DFT results

When an isolated sheet of ordered Ge0.5Sn0.5I2 (+0.75% biaxial strain in its plane) is calculated with HSE06+D3(BJ), the calculated E_g^dir is 3.029 eV.

We ran GW (G0W0@PBEsol) on AlGa2P3 (No. 156) and found that its calculated E_g^dir is 2.817 eV.

We ran DFT-PBE on RuGe (No. 216) and found that its calculated E_g^dir is 0.368 eV. When RuGe (B20 cubic, P213) is measured, the band gap is 0.15 eV (ceramic, electrical resistivity).

When ScNaO2 (No. 141) (at 1.5 GPa) is calculated with hybrid DFT (HSE06), the calculated E_g^dir is 5.331 eV.

When InN (indium(III) nitride) (No. 216) is calculated with HSEsol, the calculated E_g^dir is 0.311 eV. When InN (F-43m) is measured, the band gap is 0.61 eV (zincblende, direct).

When Sc2Ge2Se2S3 (No. 156) is calculated with DFT-PBEsol, the calculated E_g^dir is 0.867 eV.

When ordered Ga0.4Al0.6P (No. 5) is calculated with DFT (LDA), the calculated E_g^dir is 1.982 eV.

When Sn3SrBa2O9 (No. 164) (on the lattice of Ba2SrTi3O9) is calculated with WC, the calculated E_g^dir is 1.607 eV.

We ran DFT-PBE on a sheet of BAs and found that its calculated E_g^dir is 0.753 eV.

When NaGeNO (No. 29) (+4.5% shear strain between [001] and [010]) is calculated with DFT-PBE, the calculated E_g^dir is 3.019 eV.

When SnZn4SiO8 (No. 82) (on the lattice of Zn4GeSiO8) is calculated with PBE0@PBE, the calculated E_g^dir is 4.615 eV.

We ran HSEsol on NaOH (sodium hydroxide) (No. 160) and found that its calculated E_g^dir is 5.174 eV.

When Ga3AlN4 (Pm) is calculated with DFT (LDA), the calculated E_g^dir is 2.604 eV. In experiments on Ga3AlN4 (alloy, P63mc), the band gap is 3.95 eV (film, 106 nm, 300 K, spectroscopic ellipsometry).

We ran HSE06@PBE on vacancy-ordered double perovskite rubidium hafnium chloride (No. 225) and found that its calculated E_g^dir is 5.729 eV.

We ran PBE+D3(BJ) on ZnBeSeTe (No. 25) (+1.2% biaxial strain in the (100) plane) and found that its calculated E_g^dir is 1.313 eV.

We ran HSE06@PBE on GaIn2P3 (No. 44) (+1.5% uniaxial strain along [100]) and found that its calculated E_g^dir is 1.754 eV.

We ran HSE06@PBE on SrMgF4 (R-3m) and found that its calculated E_g^dir is 8.579 eV.

When Al3GaP2As2 (No. 6) (+2% biaxial strain in the (001) plane) is calculated with GW (G0W0@PBE), the calculated E_g^dir is 2.092 eV.

We ran GW (G0W0@PBE) on AlBN2 (No. 156) (-2% uniaxial strain along [11-20]) and found that its calculated E_g^dir is 6.547 eV.

We ran GW (G0W0@PBEsol) on cubic BTO (+2% biaxial strain in the (111) plane) and found that its calculated E_g^dir is 2.982 eV. Experiment gives unstrained BaTiO3 (Pm-3m) a band gap of 3.41 eV (thermal gap from high-temperature equilibrium conductivity (above 600 C), conductivity minimum vs PO2).

We ran PW91 on SnGeSiSe6 (P2) and found that its calculated E_g^dir is 0.348 eV.

When stishovite (silicon dioxide) is calculated with GW (G0W0@PBE), the calculated E_g^dir is 8.366 eV. Experiment gives it an optical gap of 8.75 eV (single crystal, 290 K, optical absorption threshold).

We ran DFT (LDA) on GeS2 (P42/nmc) and found that its calculated E_g^dir is 1.032 eV.

We ran PBE0 on wurtzite GaSb (P63mc) (-1% biaxial strain in the (0001) plane) and found that its calculated E_g^dir is 1.566 eV. In the lab, GaSb (P63mc) shows a band gap of 0.84 eV (nanostructure, monochromated valence EELS onset).

We ran optB88-vdW on Mo2W2Te5SSe2 (No. 8) and found that its calculated E_g^dir is 0.940 eV.

We ran GW (G0W0@PBE) on InBNP (No. 187) (at 1 GPa) and found that its calculated E_g^dir is 1.067 eV.

We ran GW (G0W0@PBE) on ordered Hf0.5Zr0.5S2 (No. 65) and found that its calculated E_g^dir is 1.073 eV.

When C (Fd-3m) (+1.5% uniaxial strain along [001]) is calculated with non-SCC DFTB (tight binding), the calculated E_g^dir is 7.450 eV. Experiment gives unstrained C (diamond, Fd-3m) a smallest direct gap of 7.3 eV (Γ25'v to Γ15c).

When InAlO3 (R32) is calculated with HSEsol, the calculated E_g^dir is 4.152 eV.

When Sc2YN3 (I4/mmm) is calculated with DFT (r2SCAN), the calculated E_g^dir is 0.647 eV.

When GaAgCs2Cl6 (No. 164) (+0.8% uniaxial strain along [0001]) is calculated with SCAN, the calculated E_g^dir is 2.710 eV.

When GeSi2 (No. 44) (-0.8% biaxial strain in the (001) plane) is calculated with HSE06@PBE, the calculated E_g^dir is 1.662 eV.